First-principles data

With PBEsol+U, we obtain for ZnCr2O4 (space group Fd-3m, no. 227) (remark: of the electrons alone, at long wavelengths, on the crystal relaxed again in that, with a U of 2.8 eV on Cr) a real part of the refractive index of 2.29 and an optical anisotropy Δn of 0.000. Calculations on B1 AgCl with BLYP (remark: of the electrons alone, at long wavelengths) yield a real part of the refractive index of 2.17 and an optical anisotropy Δn of 0.000. Experiment gives AgCl (Fm-3m) a refractive index of 2.071 (cubic, 293 K). With PBEsol, we obtain for clinopyroxene CaMgSi2O6 (remark: of the electrons alone, at long wavelengths) a real part of the refractive index of 1.75 and an optical anisotropy Δn of 0.0410. Measurements on it find a refractive index of 1.695 (powder, white light) and a size of the birefringence of 0.029 (diopside, single crystal, natural gem mineral). With r2SCAN0, we obtain for Dy3Ga5O12 (space group Ia-3d, no. 230) (remark: of the electrons alone, at long wavelengths) a real part of the refractive index of 1.88 and an optical anisotropy Δn of 0.000. Calculations on BaZnP2O7 (space group P-1, no. 2) with revPBE (remark: of the electrons alone, at long wavelengths) yield a real part of the refractive index of 1.67 and an optical anisotropy Δn of 0.0730. Calculations on scheelite-type CaWO4 with B3LYP (remark: of the electrons alone, at long wavelengths) yield a real part of the refractive index of 1.83 and an optical anisotropy Δn of 0.00684. Experiment gives it a refractive index of 1.94 (at 420 nm) and a size of the birefringence of 0.017 (scheelite, at 589 nm). With HSE06, we obtain for corundum-type Mg4Nb2O9 (remark: of the electrons alone, at long wavelengths) a real part of the refractive index of 1.91 and an optical anisotropy Δn of 0.0205. Calculations on zircon (ZrSiO4) (r²SCAN-relaxed geometry) with r2SCAN with independent particles and G0W0's gap, at 589 nm yield a real part of the refractive index of 1.86 and an optical anisotropy Δn of 0.0557. As measured, it has a refractive index of 1.96 (zircon) and a size of the birefringence of 0.059 (zircon, at 589 nm, high type). Calculations on spinel CdCr2O4 (space group Fd-3m) with PBEsol+U (remark: of the electrons alone, at long wavelengths, on the crystal relaxed again in that, with a U of 2.8 eV on Cr) yield a real part of the refractive index of 2.35 and an optical anisotropy Δn of 0.000. Calculations on CdCl2-type NiCl2 with PBE+U (remark: of the electrons alone, at long wavelengths) yield a real part of the refractive index of 1.78 and an optical anisotropy Δn of 0.332. Calculations on cubic KTaO3 (r²SCAN-relaxed geometry) with r2SCAN with independent particles and r2SCAN's gap, at 589 nm yield a real part of the refractive index of 2.33 and an optical anisotropy Δn of 0.000. When KTaO3 (Pm-3m) is measured, the refractive index is 2.24 (cubic perovskite, at 633 nm, 298 K). With r2SCAN+rVV10, we obtain for brucite Mg(OH)2 (space group P-3m1, no. 164) (remark: of the electrons alone, at long wavelengths) a real part of the refractive index of 1.58 and an optical anisotropy Δn of 0.00217. Experiment gives it a refractive index of 1.566 (brucite, at 589 nm) and a size of the birefringence of 0.021 (brucite, optically positive).